First-principles data

When Sr$_2$MgH$_6$ in #164 (ε_[11$\bar{2}$0] = -1%, uniaxial) is calculated with mBEEF, the calculated lowest direct bandgap is 3.933 eV.
When NaLaTi$_2$O$_6$ in #123 (ε_[110] = -0.8%, uniaxial) is calculated with HSEsol, the calculated lowest direct bandgap is 3.623 eV.
We ran HSE06 hybrid DFT on ZrMo$_2$O$_8$ in #164 (ε_[11$\bar{2}$0] = -1%, uniaxial) and found that its calculated lowest direct bandgap is 4.562 eV.
We ran HSE06+D3(BJ) on Se in #58 and found that its calculated lowest direct bandgap is 2.236 eV. When Se (P3221) is measured, the smallest direct gap is 1.95 eV (at an unstated temperature).
We ran HSE06 hybrid DFT on MgCd2ZnTe4 in P3m1 and found that its calculated lowest direct bandgap is 1.872 eV.
When Mg7Se5Te2 in R3m (+2% uniaxial strain along [11-20]) is calculated with HSE06 hybrid DFT, the calculated lowest direct bandgap is 2.377 eV.
We ran GLLB-SC on zinc-blende MgTe and found that its calculated lowest direct bandgap is 4.489 eV. In experiments on it, the band gap is 3.4 eV (zincblende, direct, low temperature).
We ran HSE06 hybrid DFT on SiO$_2$ in #182 (ε = -3% along [1$\bar{1}$00], all other strain components zero) and found that its calculated lowest direct bandgap is 7.445 eV, its strain energy E$_s$ is 3.794 meV atom⁻¹ and its uniaxial stress (+ tensile, − compressive) is -2.338 GPa. As measured, unstrained SiO2 (P42/mnm) has an optical gap of 8.75 eV (single crystal, 290 K, optical absorption threshold).
When Na$_2$AgRhCl$_6$ in #225 is calculated with HSE06 hybrid DFT, the calculated lowest direct bandgap is 2.361 eV and the hole effective mass m$_h$* harmonically averaged over directions is 2.272 mₑ.
When wurtzite-kesterite Cu$_2$ZnSiS$_4$ (ε_[100] = -1.5%, uniaxial) is calculated with revPBE0, the calculated lowest direct bandgap is 3.924 eV. Experimentally, unstrained Cu2ZnSiS4 (wurtz-stannite, Pmn21) has a smallest direct gap of 3.32 eV (300 K).
When BaAg$_2$GeSSe$_3$ in #8 is calculated with DFT (PBEsol), the calculated lowest direct bandgap is 0.888 eV.
We ran r2SCAN meta-GGA on K2CaH4 in I4/mmm and found that its calculated lowest direct bandgap is 3.928 eV.
When Sc3Ga2Al2N7 in R3m is calculated with HSE06 hybrid DFT, the calculated lowest direct bandgap is 2.477 eV.
When C$_4$H$_{10}$N$_4$Se$_2$ in #2 (P = 4 GPa) is calculated with rVV10, the calculated lowest direct bandgap is 2.499 eV.
When C$_6$H$_6$AlIO$_2$ in #2 (P = 2 GPa) is calculated with r2SCAN+D3(BJ), the calculated lowest direct bandgap is 3.101 eV.
We ran DFT (PBEsol) on Au$_2$InAsSe$_4$ in #82 (lattice fixed to that of Au$_2$GaAsSe$_4$) and found that its calculated lowest direct bandgap is 0.572 eV.
When NaHS in #11 is calculated with HSE06 hybrid DFT, the calculated lowest direct bandgap is 4.346 eV, the G$_{VRH}$ is 8.68 GPa, the Young's modulus (Voigt–Reuss–Hill average) is 22.83 GPa, the polycrystalline Poisson's ratio ν (Hill average) is 0.315, the aggregate compressional wave velocity V$_P$ is 4.233 km s⁻¹ and the aggregate shear-wave velocity V$_S$ is 2.201 km s⁻¹.
When Ba$_3$MoO$_6$ in #12 (+6.75% shear, axes [100] and [010]) is calculated with SCAN0, the calculated lowest direct bandgap is 4.708 eV.
When Ga$_5$Sb$_3$As$_2$ in #5 is calculated with HSEsol, the calculated lowest direct bandgap is 0.791 eV and the median ħω of optical transitions is 3.813 eV.
When Pb3SeTe2 in I4/mmm is calculated with HSE06 hybrid DFT, the calculated lowest direct bandgap is 0.735 eV.
When Al$_2$Ga$_2$S$_5$Se in #5 (+1.5% biaxial strain parallel to (001), zero out-of-plane strain) is calculated with DFT (PBEsol), the calculated lowest direct bandgap is 1.127 eV.
We ran r2SCAN meta-GGA on Ga2Al8P4Sb5As in C2 (+1% biaxial strain in the (001) plane) and found that its calculated lowest direct bandgap is 1.035 eV.
We ran DFT-LDA on Ag$_2$LaYS$_4$ in #119 and found that its calculated lowest direct bandgap is 1.798 eV.
When OsP$_4$ in #20 is calculated with r2SCAN meta-GGA, the calculated lowest direct bandgap is 1.256 eV. In experiments on OsP4 (h, triclinic, P-1), the band gap is 0.6 eV (powder, 450 to 500 K, thermal gap, twice the resistivity activation energy, resistivity vs temperature).